crystal	symmetry	case	method	result	experimental value
rocksalt yttrium monosulfide	-	-	HSE06	volume 20.8 Å³/atom	volume = 20.65 Å³/atom (diffraction)
MgBe3Se4	P-43m	+1.5% biaxial strain in the (001) plane	PET-OMat-S (machine-learned potential)	energy relative to the unstrained cell 2.722 meV/atom; mean in-plane stress, positive in tension 1.450 GPa	-